Calculated properties

GdNbO4 (I41/amd); PBEsol; highest spin moment of any atom: 6.875 μ_B
GdCuO2 (R-3m); HSE06; highest spin moment of any atom: 6.936 μ_B
CaMnCr4Se8 (F-43m), +1% uniaxial strain along [111]; HLE16; highest spin moment of any atom: 4.524 μ_B
CuC2N2S2 (P-1); HSE06+D3(BJ) (remark: not the ground state); highest spin moment of any atom: 0.638 μ_B; vs expt.: ordered moment 0.3 μB (for Cu, at 1.4 K, by neutron diffraction, on a powder)
Bi<sub>2</sub>CrInO<sub>6</sub> (R3); BLYP; highest spin moment of any atom: 2.752 μ_B
BaSrLaRuO6 (R3); PBEsol+SOC (remark: not the ground state); highest spin moment of any atom: 1.942 μ_B; max. abs. orbital moment on a single atom: 0.030 μ_B
CuC4N2H4Cl2 (C2/m), at 3 GPa; PBEsol+D3(BJ); highest spin moment of any atom: 0.521 μ_B
AcCuTeO6 (P312), +3.6% shear strain between [11-20] and [0001]; HSE06; highest spin moment of any atom: 1.105 μ_B; E(ε) − E(0): 3.496 meV per atom; shearing stress: 2.296 GPa
MgLu<sub>2</sub>IrO<sub>6</sub> (R-3); HSE06; highest spin moment of any atom: 0.579 μ_B
nickel carbodiimide (P-6m2); AM05; highest spin moment of any atom: 0.000 μ_B
EuOH (R-3m), (0001) in-plane biaxial strain of -1.5%; HSE06; highest spin moment of any atom: 5.931 μ_B
LiFeBr<sub>4</sub> (I-4); SCAN+rVV10 (remark: doubtful: it relaxed to a cell whose proportions differ from the given one's by over 8%); highest spin moment of any atom: 3.840 μ_B
CoTiO3 (R-3); r2SCAN+rVV10; highest spin moment of any atom: 2.599 μ_B; vs expt.: ordered moment 3.08 μB (for Co, at 1.5 K, by neutron diffraction, on a powder)
Cu<sub>6</sub>SiO<sub>8</sub> (F-43m); MS-B86bl; highest spin moment of any atom: 0.586 μ_B
RbCrS<sub>2</sub> (R3m); LDA; highest spin moment of any atom: 2.759 μ_B
karelianite (vanadium sesquioxide); HSE06 (remark: doubtful: it relaxed to a cell whose proportions differ from the given one's by over 8%); highest spin moment of any atom: 1.673 μ_B; vs expt.: ordered moment 1.2 μB (for V)